AlSbO3 (R-3, No. 148) / HSE06+D3 / formation energy -2.26 eV per atom
thorianite (ThO2) / r2SCAN meta-GGA / formation energy -4.20 eV per atom [measured: formation enthalpy = -1230.5 kJ/mol, or -4.2511 eV/atom (single crystal, 298 K)]
Au4In3Sn (Pmm2, No. 25) / r2SCAN+rVV10 / formation energy -0.23 eV per atom
Bi2OTe2 (P4/nmm, No. 129) / vdW-DF-cx / formation energy -0.50 eV per atom
LuCo3Be2 (P6/mmm, No. 191) / r2SCAN meta-GGA / formation energy -0.23 eV per atom
In4Se3S2 (C2/m, No. 12) / r2SCAN+rVV10 / formation energy -0.65 eV per atom
Ba3(BO3)P (P63/mmc) / r2SCAN+rVV10 / formation energy -2.54 eV per atom
Y2BC2 (I4/mmm, No. 139) / optB86b-vdW / formation energy -0.56 eV per atom
RaSrDy4O8 (Pmc21) / PBE0 / formation energy -3.40 eV per atom
MnTa3Se8 (P-3m1, No. 164) / r2SCAN+rVV10 / formation energy -0.86 eV per atom
Nb2As4O11 (P-1) / r2SCAN meta-GGA / formation energy -1.90 eV per atom
NbNiB2 (Pnma) / r2SCAN meta-GGA / formation energy -0.67 eV per atom
Ca4SiP4 (P-43n, No. 218) / r2SCAN+rVV10 / formation energy -1.24 eV per atom
AsSe2 (C2, No. 5) / r2SCAN meta-GGA / formation energy -0.10 eV per atom
La6ZnSi2 (P-62m) / revTPSS / formation energy -0.43 eV per atom
Sc2TiCo5B2 (P4/mbm, No. 127) / r2SCAN+rVV10 / formation energy -0.48 eV per atom
Li2CaSiS4 (I-42m, No. 121) / r2SCAN meta-GGA / formation energy -1.52 eV per atom
ordered IrSn0.5Si0.5 (Pmmn, No. 59) / r2SCAN meta-GGA / formation energy -0.54 eV per atom
Ba2CaP2 (P21/c, No. 14) / HSE06 hybrid DFT / formation energy -1.21 eV per atom
Na3BiO4 (P2/c, No. 13) / HSE06 hybrid DFT / formation energy -1.35 eV per atom [measured: formation enthalpy = -291 kcal/mol (298 K)]
CeMg2Si2-type BaPd2As2 / r2SCAN meta-GGA / formation energy -0.85 eV per atom
Sc2CuSi2 (C2/m) / r2SCAN meta-GGA / formation energy -0.74 eV per atom
PdAuPb4 (I422) / r2SCAN meta-GGA / formation energy -0.14 eV per atom
K4CdO3 (Cc) / r2SCAN meta-GGA / formation energy -1.23 eV per atom
Co3CuN (Pm-3m) / r2SCAN meta-GGA / formation energy 0.05 eV per atom
Dy2CuS (Cmcm, No. 63) / r2SCAN meta-GGA / formation energy -1.30 eV per atom
CsPbI3 (Pnma, No. 62) / HSE06+D3 / formation energy -1.15 eV per atom [measured: formation enthalpy = -538.9 kJ/mol (solution calorimetry in DMSO)]
La2Cu5Ge3 (Ibam) / r2SCAN meta-GGA / formation energy -0.47 eV per atom
K3Ag(SCN)4 (P21/c, No. 14) / r2SCAN meta-GGA / formation energy -0.35 eV per atom
Bi2InO4F (C2/m) / HSE06 hybrid DFT / formation energy -1.45 eV per atom
Ge2Se (Cmcm, No. 63) / r2SCAN+D4 / formation energy -0.12 eV per atom
ZrVSi (P4/nmm) / r2SCAN+D4 / formation energy -0.82 eV per atom